Calculated properties

We ran strained cells' stresses (r2SCAN) on KBaBiUO7 (space group Imma) (temperature: 900, bands: hse06, carriers: electrons, doping: 19) and found that its longitudinal modulus, as AMSET was given it is 163 GPa.

We ran r2SCAN+U, harmonic on KVO3 (space group Pbcm) (element: V) and found that its lowest optical phonon at Γ (negative if imaginary) by r2SCAN+U is 42 cm⁻¹, its highest phonon at Γ without the LO shift by r2SCAN+U is 1001 cm⁻¹, its lowest phonon among the waves that double the cell (negative if imaginary) by r2SCAN+U is 23 cm⁻¹, its most imaginary phonon (negative, or 0 if there is none) by r2SCAN+U is 0 cm⁻¹, its top of the phonon spectrum by r2SCAN+U is 1019 cm⁻¹ and its mean phonon frequency by r2SCAN+U is 354 cm⁻¹.

We ran r2SCAN on CsCl-type AlIr (wavelength: 633, thickness: 10) and found that its yellowness b* is 4, its chroma C* is 5, its share of sunlight that a flat surface absorbs is 49 %, its transmittance of daylight through a film 10 nm thick is 34 %, its width of the hyperbolic range of photon energy is 0.00 eV and its contrast of the reflectance between polarisations at 633 nm is 0 points.

We ran Ziman's formula (on r2SCAN's electron-phonon coupling, with PBEsol's spin-orbit correction) on Pd5Ag3Au4 (space group Pmm2) and found that its rise of the phonon-limited resistivity with temperature at 300 K in r2SCAN, with any correction for spin-orbit coupling is 0.350 % per K.

When the (10-1) TiNiNa2O4 surface (space group #13) is calculated with r2SCAN+U, the ionization potential is 4.69 eV.

We ran r2SCAN on Zr2Sc3N5 (space group #12) (spin-orbit: if heavy) and found that its phonon-limited resistivity at 300 K along the best direction in r2SCAN, with any correction for spin-orbit coupling is 11.20 μΩ cm, its ratio of the highest to the lowest resistivity by direction in r2SCAN, with any correction for spin-orbit coupling is 1.26, its phonon-limited resistivity at 77 K by Ziman's formula is 0.54 μΩ cm, its rise of the phonon-limited resistivity with temperature at 300 K in r2SCAN, with any correction for spin-orbit coupling is 0.498 % per K, its Drude lifetime of the electrons at 300 K in r2SCAN, with any correction for spin-orbit coupling is 12.2 fs and its plasma energy in r2SCAN, with any correction for spin-orbit coupling is 5.69 eV.

We ran r2SCAN on MgCoAl4 (space group Pmma) and found that its density is 3.31 g/cm³, its energy above competing phases is 24 meV/atom, its cohesive energy is 3.70 eV/atom and its states at Fermi level is 0.25 per eV per atom.

We ran r2SCAN+rVV10 on InKS2 (space group #166) and found that its bulk modulus is 53 GPa.

When the (311) Y2CaO4 surface (space group #227) is calculated with r2SCAN, the surface energy is 1.37 J/m².

We ran r2SCAN+U on NiMgP2O7 (space group #5) and found that its volume is 10.8 Å³ per atom.

We ran r2SCAN+DMFT at 600 K with no U on the anions and a fixed double counting, paramagnetic, from the conductivity under 0.5 eV on Mn6Cu2LiTe9 (space group #59) and found that its plasma energy of the conductivity under 0.5 eV by DMFT is 1.78 eV.

We ran r2SCAN on TaHfAgSrO6 (space group #4) and found that its bulk modulus is 170 GPa.

When Cs4Te3S3 (space group #4) is calculated with r2SCAN+rVV10, the formation energy is -1.00 eV per atom.

When AlBiBa2Se5 (space group #62) is calculated with Meep, on r2SCAN with the gap of HSE06, the wire-grid extinction ratio at 248 nm is 32.7 dB and the wire-grid transmittance at 248 nm is 45 %.

When FeIr5 (space group Cmmm) is calculated with r2SCAN, the density is 20.22 g/cm³, the energy above competing phases is 22 meV/atom, the cohesive energy is 6.78 eV/atom and the states at Fermi level is 0.77 per eV per atom.

We ran HSE06 on SnIn3Ni4Hf4Li3 (space group #160) and found that its volume is 16.1 Å³ per atom.

We ran r2SCAN on Be8GeSi2As2Se7 (space group Pmn21) and found that its free path beyond which half of the heat is carried at 300 K by the Boltzmann equation in r2SCAN is 133.2 nm, its mean lattice thermal conductivity with one isotope of each element at 300 K by the Boltzmann equation in r2SCAN is 72.09 W/(m K), its share of the heat-carrying phonons' scattering that is by four-phonon collisions at 300 K by the Boltzmann equation in r2SCAN is 6.9 % and its rise in the lattice thermal conductivity in r2SCAN at 300 K with one isotope of each element is 54.9 %.

We ran r2SCAN+D4 on NiAs-type TiSe (space group #194) and found that its theoretical band gap is 0.00 eV.

We ran r2SCAN on the (001) surface of WRuB6 (space group Imm2) and found that its surface energy is 2.86 J/m².

When ZnBaOS (space group #63) is calculated with HSE06, the volume is 19.6 Å³ per atom. When it is measured, the volume is 19.47 Å³/atom (240 K, diffraction).

We ran r2SCAN on the (100) PtAs2 surface (space group #205) and found that its ionization potential is 5.26 eV.

We ran r2SCAN+rVV10 on the (001) surface of KPOF5 (space group P-1) and found that its surface energy is 0.17 J/m².

We ran r2SCAN on thortveitite-type Sc2Si2O7 (temperature: 300) and found that its lattice thermal conductivity in its best direction at 300 K by the Boltzmann equation in r2SCAN is 10.79 W/(m K), its mean lattice thermal conductivity with one isotope of each element at 300 K by the Boltzmann equation in r2SCAN is 9.78 W/(m K), its share of the heat-carrying phonons' scattering that is by four-phonon collisions at 300 K by the Boltzmann equation in r2SCAN is 14.5 %, its free path beyond which half of the heat is carried at 300 K by the Boltzmann equation in r2SCAN is 42.4 nm, its lattice thermal conductivity along a at 300 K by the Boltzmann equation in r2SCAN is 9.96 W/(m K) and its lattice thermal conductivity along b at 300 K by the Boltzmann equation in r2SCAN is 8.55 W/(m K). Experiment gives it a thermal conductivity of 9.3 W/(m K) (polycrystal, 295 K, steady-state thermoreflectance).

When Zr4Hf2CsAs3Te6 (space group #12) is calculated with r2SCAN, the plasma frequency along a is 3.73 eV, the plasma frequency along b is 3.66 eV, the plasma frequency along c is 0.21 eV and the ratio of the middle to the lowest plasma frequency is 12.2.